Calculated properties

Task: estimate the r2SCANh result for NiV₂O₆ (space group P2₁/c, No. 14).
Answer: mean atomic volume 10.1 Å^3/atom
When NiV2O6 (P-1) is measured, the volume is 10.88 Å³/atom (diffraction).